Computed values

[r2SCAN+D4] Rh2TeBr4Cl in P-1: atomic volume = 25.1 A^3/atom
[r2SCAN+U] Ni₂HfO₄ in Fd-3m, No. 227: atomic volume = 11.2 A^3/atom
[r2SCAN] Rb2LiWBr6 in P-6m2: atomic volume = 31.0 A^3/atom
[r2SCAN] Sb₆O₁₃ in Cm, No. 8, spin-restricted: atomic volume = 14.8 A^3/atom
[PBE] Rb2CuVS4 in Fddd: atomic volume = 28.0 A^3/atom; vs observed: volume = 26.55 Å³/atom (293 K, diffraction)
[r2SCAN+rVV10] RbSrCl₃ in Pnma, No. 62: atomic volume = 30.0 A^3/atom
[r2SCAN] Cs₂Ag₃HfF₁₂ in R-3m, No. 166: atomic volume = 19.2 A^3/atom
[r2SCAN+U] LiMn₂F₆ in P321, No. 150: atomic volume = 11.3 A^3/atom